Task: estimate the HSE06 hybrid DFT result for rhombohedral MgSnN₂ in R3̄m, no. 166.
Answer: theoretical direct gap E_g^dir 3.42 eV and theoretical E_g^SOC 3.15 eV
Measurements on MgSnN2 (alloy, Fm-3m) find a band gap of 2.3 eV.

Task: estimate the HSE06 hybrid DFT result for Rb2Li2SiO4 in P-1.
Answer: theoretical direct gap E_g^dir 5.82 eV